| compound | symmetry | system | theory | remark | result | experimental value |
|---|---|---|---|---|---|---|
| FeW2B2 | Immm, no. 71 | (100) facet, 6.3 Å film | DFT (PBE) | doubtful | mean distance to the nearest neighbour 2.049 Å; distance between the film's outermost nuclei 4.831 Å; shortest distance between two atoms 1.746 Å | - |
| Pd3Ir | P2_1/m, no. 11 | (010) facet, 7.7 Å film | DFT (PBEsol) | - | work function 5.29 eV | - |
| SnCdCl4 | C2/m, no. 12 | - | DFT-LDA | - | computed smallest direct gap 3.012 eV | - |
| iridarsenite (iridium diarsenide) | P2_1/c, no. 14 | - | DFT (PBEsol) | - | lattice constant a 6.066 Å; lattice constant b 6.083 Å; lattice constant c 6.177 Å; density 10.84 g/cm³; mean distance to the nearest neighbour 2.441 Å; β of the conventional cell 113.2 ° | a = 6.055, b = 6.072, c = 6.159 Å (powder, on the paper's own axes), density 10.92 g/cm³ (iridarsenite) |
| wurtzite aluminum nitride | P6_3mc, no. 186 | - | DFT (PBE) | - | computed widest gap near the Fermi level 4.165 eV; computed gap between filled and empty levels 4.165 eV | band gap 5.9 eV (wurtzite, 300 K) |
| ordered Si0.5Ge0.5O2 | Pnc2, no. 30 | neutral silicon-site vacancy, 24-atom cell | DFT-LDA | - | computed widest gap near the Fermi level 3.119 eV; computed gap between filled and empty levels 0.000 eV | - |
| rutile (titanium dioxide) | - | (110) facet, 12.9 Å film | DFT (PBEsol) | doubtful: it includes the strain energy of another functional's geometry | surface energy 0.62 J/m2 | TiO2 (rutile, P42/mnm): mean surface energy 2.2 J/m² (calorimetry) |
| GeBiSbTe4 | - | neutral germanium on the tellurium site (next to 3 Bi and 3 Sb) in a sheet, 28-atom cell | RPBE | doubtful | work function 4.56 eV | - |
| W2GeSi3 | Amm2 | (010) surface, 4.6 Å film | DFT (PBE) | - | mean distance to the nearest neighbour 2.572 Å; distance between the film's outermost nuclei 3.219 Å; shortest distance between two atoms 2.536 Å | - |
| cobalt | - | slab model of the (111) surface, about 8 Å thick, with Ni for the outermost Co | DFT (PBE) | - | mean distance to the nearest neighbour 2.469 Å; height between the outermost atoms 6.016 Å; distance from a replaced site to the nearest atom of the rest of the film 2.470 Å | - |
| AgSrAs | P6_3/mmc, no. 194 | (11-20) facet, 4.4 Å film | r2SCAN meta-GGA | - | mean distance to the nearest neighbour 2.758 Å; distance between the film's outermost nuclei 2.348 Å; shortest distance between two atoms 2.575 Å | - |
| In3Se2S | Cm, no. 8 | two-dimensional (2D) nanosheet, 1 layer | HSE06@PBE | - | computed smallest direct gap 2.470 eV | - |
| zinc selenide | P6_422, no. 181 | neutral hydrogen in an interstitial position, 24-atom cell, Zn-rich | PBEsol+D3(BJ) | doubtful: it includes the strain energy of another functional's geometry | formation energy 1.40 eV | - |
| zirconium nitride chloride | R-3m, no. 166 | two-dimensional (2D) nanosheet, 1 layer | r2SCAN+rVV10 | - | hole mass (harmonic mean over directions) 2.287 m_e | - |
| niningerite (magnesium sulfide) | - | (001) facet, 15.5 Å film | BLYP | - | electron affinity 2.49 eV | - |
| ScSbSe2Te | R3m | - | SCAN | doubtful: it includes the strain energy of another functional's geometry | formation energy -0.99 eV/atom | - |
| AlIn6 | C2/m, no. 12 | - | r2SCAN meta-GGA | - | density of states within about 0.4 eV of the Fermi level 0.420 states/eV per atom | - |
| MnP-type chromium phosphide | - | (001) facet, 8.9 Å film | r2SCAN meta-GGA | - | density of states within about 0.2 eV of the Fermi level 0.540 states/eV per atom; spin polarisation near the Fermi level -15.15 %; largest spin moment on one atom 2.572 μB | - |
| Ir3WO8 | Cmmm, no. 65 | oxygen-site nitrogen (site 1 of 3), 1 in 16 | vdW-DF-cx | - | density of states within about 0.4 eV of the Fermi level 0.394 states/eV per atom | - |
| ordered CuIn0.5Ga0.5O2 | P-3m1, no. 164 | - | DFT (PBE) | doubtful | hole mass (harmonic mean over directions) 2.796 m_e | - |
| Ni5Pt4Fe2Mn | P4mm, no. 99 | nickel-site gold (next to 4 Fe, 4 Ni and 4 Pt), 20% Au | r2SCAN+rVV10 | - | density of states within about 0.4 eV of the Fermi level 0.615 states/eV per atom; spin polarisation near the Fermi level -46.46 %; net spin moment of the cell 15.16 μB; largest spin moment on one atom 3.830 μB | - |
| HfTiN2 | C2/m | - | PET-OMAD-S (machine-learned potential) | - | lowest optical phonon at the zone centre (negative if imaginary) 126.0 cm⁻¹ | - |
| RuCuAl4 | R-3m | Cd substituting for Al (4-fold site), 1 in 16 | DFT (PBEsol) | - | substitution energy 0.91 eV | - |
| Pt6STe5 | Cm, no. 8 | - | PET-MAD-S 1.6 (machine-learned potential) | - | bulk modulus 54 GPa | - |
| rock-salt tantalum carbide | Fm-3m, no. 225 | - | DFT-LDA | - | density of states within about 0.4 eV of the Fermi level 0.313 states/eV per atom | - |
| theta-tantalum nitride | P-6m2, no. 187 | neutral tantalum-site vacancy, 36-atom cell, N-rich | PET-OMat-S (machine-learned potential) | - | formation energy -0.08 eV | - |
| HfTa2C3 | P-3m1 | - | DFT (PBE) | - | lattice constant a 3.206 Å; lattice constant c 7.851 Å | - |
| ordered CuAl0.5Ga0.5Se2 | I-4, no. 82 | selenium-site tellurium, 1 in 16 | DFT (PBE) | - | lattice constant a 5.692 Å; lattice constant c 11.25 Å; mean distance from the doped site to its 4 nearest neighbours 2.586 Å; change in volume per atom 1.508 % | - |
| TeSe | P2, no. 3 | - | r2SCAN+rVV10+SOC | doubtful: it includes the strain energy of another functional's geometry | energy of mixing from Te and Se in the P3121 structure 11.90 meV/atom | - |
| NbH | I4/mmm | (001) surface, 11.8 Å film | DFT (PBE) | - | density of states within about 0.2 eV of the Fermi level 0.853 states/eV per atom | - |
| In3PAs2 | P3m1, no. 156 | neutral indium-site vacancy (next to 1 As and 3 P), 24-atom cell, from the pure elements | DFT (PBE) | doubtful | formation energy 3.71 eV | - |
| ordered GaTe0.25Se0.25S0.5 | - | neutral sulfur-site vacancy (site 1 of 2) in a sheet, 32-atom cell, from the pure elements | MACE-MPA-0 (machine-learned potential) | - | formation energy 2.70 eV | - |